We ran PET-OMAD-S (machine-learned potential) on tetragonal Lu3InN4 (I4/mmm) and found that its elastic constant C44 is 144.2 GPa, its Poisson's ratio (Hill average) is 0.122, its longitudinal speed of sound in a polycrystal is 5.056 km/s, its transverse speed of sound in a polycrystal is 3.316 km/s and its elastic Debye temperature is 463.4 K.
We ran PBE+D3 on cubic InS (Fm-3m) and found that its elastic constant C44 is 16.41 GPa, its Poisson's ratio (Hill average) is 0.383, its longitudinal speed of sound in a polycrystal is 3.851 km/s, its transverse speed of sound in a polycrystal is 1.675 km/s and its elastic Debye temperature is 200.1 K.
We ran GGA-PBEsol on cubic Cu2O (Pn-3m) and found that its elastic constant C44 is 4.70 GPa. In the lab, it shows a C44 of 10.9 GPa (cubic).
When Zn5S2Se2Te (I-4m2) is calculated with PET-OMat-S (machine-learned potential), the elastic constant C44 is 36.80 GPa, the Poisson's ratio (Hill average) is 0.291, the longitudinal speed of sound in a polycrystal is 4.413 km/s, the transverse speed of sound in a polycrystal is 2.397 km/s and the elastic Debye temperature is 278.8 K.
We ran GGA-PBEsol on face-centered cubic Au and found that its elastic constant C44 is 37.19 GPa, its Poisson's ratio (Hill average) is 0.432, its longitudinal speed of sound in a polycrystal is 3.305 km/s, its transverse speed of sound in a polycrystal is 1.141 km/s and its elastic Debye temperature is 150.3 K. When Au (Fm-3m) is measured, the C44 is 42 GPa (cubic, single crystal, 296.5 K), the Poisson's ratio is 0.42, the longitudinal speed of sound is 3240 m/s (293 K, hard-drawn), the transverse speed of sound is 1220 m/s and the Debye temperature is 170 K (approximate).
We ran MACE-MPA-0 (machine-learned potential) on BaSrZn2Ge2 (P-6m2) and found that its elastic constant C44 is 23.14 GPa.
We ran GGA-PBEsol on rocksalt YS and found that its elastic constant C44 is 25.26 GPa, its Poisson's ratio (Hill average) is 0.294, its longitudinal speed of sound in a polycrystal is 5.881 km/s, its transverse speed of sound in a polycrystal is 3.176 km/s and its elastic Debye temperature is 387.0 K. Measurements on it find a C44 of 30 GPa, a Poisson's ratio of 0.284 (single crystal, isotropic average of ultrasonic single-crystal elastic constants), a longitudinal speed of sound of 5794 m/s (NaCl type, polycrystal), a transverse speed of sound of 3.18 km/s (from the elastic constants, on a single crystal) and a Debye temperature of 358 K (single crystal, calorimetric, low-temperature specific heat).
When LiBaBi (P-62m) is calculated with SevenNet-0 (machine-learned potential), the elastic constant C44 is 13.22 GPa.